Formula, Symmetry, Case, Theory, Remark, Result, expt.
rhombohedral Li2TlSbBr6, R-3, -, PET-OMat-S (machine-learned potential), -, K0 13 GPa, -
ZnS, P3m1, -0.5% biaxial strain in the (10-10) plane, r²SCAN, without LO-TO splitting, highest Γ-point phonon frequency 345 cm^-1, "unstrained ZnS (F-43m): highest zone-centre phonon 277.5 cm⁻¹ (16 K, Raman scattering)"
monoclinic SrGeSb2O8, C2/m, -, r²SCAN, -, lowest optical phonon frequency at Γ (imaginary shown as negative) -47.87 cm^-1; average ε∞ 3.514; zero-frequency electronic refractive index (directional average) 1.874, -
TiZrZn2, Fm-3m, -, LDA, -, average DOS within approximately ±0.2 eV of the Fermi level 0.376 states/eV per atom, -
cubic In4AsP3, Pm-3m, +1% uniaxial strain along [110], LDA, -, average DOS within approximately ±0.2 eV of the Fermi level 0.588 states/eV per atom, -
orthorhombic SrPAs, Cmcm, -, MS-B86bl, doubtful, average DOS within approximately ±0.2 eV of the Fermi level 0.266 states/eV per atom, -
tetragonal Ca4AsSbO, I4mm, +0.8% biaxial strain in the (100) plane, evGW@r2SCAN, -, calculated band gap Eg 2.61 eV, -
trigonal Y3C2, P-3m1, -, MACE-MPA-0 (machine-learned potential), -, ΔEf -0.33 eV per atom, -
CsNaS2, Imm2, -, r²SCAN, -, calculated band gap Eg 1.98 eV, -
trigonal RbSrRhF6, P312, -, HISS, -, calculated direct band gap 5.874 eV; G_VRH 19.88 GPa; Hill Young's modulus EH 53.04 GPa; elastic stiffness constant C11 87.27 GPa; elastic stiffness constant C12 52.69 GPa; elastic stiffness constant C13 40.50 GPa, -
MnCo2Sn, Fm-3m, -3% biaxial strain in the (001) plane, LDA, -, magnetic moment per atom 1.21 Bohr magnetons per atom, unstrained MnCo2Sn (Fm-3m): saturation moment per atom 1.27 μB
cubic HfMnCoRh, F-43m, -, PBEsol, -, Debye temperature ΘD from the average sound velocity 310.2 K, -
orthorhombic Y3NbO7, Cmcm, -, PBEsol, -, lowest optical phonon frequency at Γ (imaginary shown as negative) -98.20 cm^-1; average ε∞ 4.993; zero-frequency electronic refractive index (directional average) 2.234, -
rhombohedral Sc2ZnGeO6, R3, +1.8% shear strain between [11-20] and [1-100], PBEsol, -, strain-induced change in total energy 0.769 meV atom⁻¹; shear component of the stress tensor 1.274 GPa, -
high-pressure clinoenstatite (MgSiO3), C2/c, at 8 GPa, PET-MAD-S 1.6 (machine-learned potential), without LO-TO splitting, highest Γ-point phonon frequency 1085 cm^-1, "MgSiO3 (R-3) at ambient pressure: highest zone-centre phonon 802 cm⁻¹ (powder, 293 K, Raman spectroscopy)"
tetragonal ScGaAlN3, I4mm, +3% biaxial strain in the (110) plane, HSE06, -, (110) out-of-plane strain -2.231 %, -